{"compound": "ordered W0.5Mo0.5", "space_group": "#65", "method": "GGA-PBEsol", "V/N [A^3/atom]": 15.5}
{"compound": "chalcopyrite copper gallium diselenide", "system": "[110] axis strained uniaxially by -0.5%", "method": "GGA-PBEsol", "V/N [A^3/atom]": 21.4, "lab value": "unstrained CuGaSe2 (I-42d): volume 21.76 Å³/atom (293 K, diffraction)"}
{"compound": "α-cristobalite silica", "space_group": "#96", "system": "under an applied pressure of 5 GPa", "method": "Tersoff (force field)", "V/N [A^3/atom]": 13.7, "lab value": "SiO2 (P41212) at ambient pressure: volume 14.40 Å³/atom (338 K, diffraction)"}
{"compound": "Sr2CaMoO6", "space_group": "#225", "system": "under an applied pressure of 8 GPa", "method": "GGA-PBEsol", "V/N [A^3/atom]": 13.2, "lab value": "Sr2CaMoO6 (P21/c) at ambient pressure: volume 13.79 Å³/atom (diffraction)"}
{"compound": "TaWCN", "space_group": "Cm", "system": "+4.5% uniaxial strain along [010]", "method": "SevenNet-0 (machine-learned potential)", "V/N [A^3/atom]": 11.2}
{"compound": "LiLaMo2O8", "space_group": "#82", "system": "under an applied pressure of 8 GPa", "method": "GGA-PBEsol", "V/N [A^3/atom]": 11.9}
{"compound": "ordered Ge0.75Si0.25O2", "space_group": "#10", "method": "rigid-ion Morse (force field)", "V/N [A^3/atom]": 9.1}
{"compound": "ordered In0.25Al0.75P0.5As0.5", "space_group": "#25", "method": "BLYP", "V/N [A^3/atom]": 24.9}
{"compound": "Ta2NbSi6", "space_group": "#21", "system": "+1.6% equibiaxial strain in (100)", "method": "GGA-PBE", "V/N [A^3/atom]": 15.1}
{"compound": "ordered IrGe0.5Si0.5", "space_group": "#4", "method": "PET-MAD-S 1.6 (machine-learned potential)", "V/N [A^3/atom]": 14.0}
{"compound": "beta-tellurium trioxide", "method": "CHGNet 0.3.0 (machine-learned potential)", "V/N [A^3/atom]": 12.0, "lab value": "volume 11.35 Å³/atom (diffraction)"}
{"compound": "ordered PbS0.4Se0.4Te0.2", "space_group": "#38", "method": "PET-OMAD-S (machine-learned potential)", "V/N [A^3/atom]": 28.5}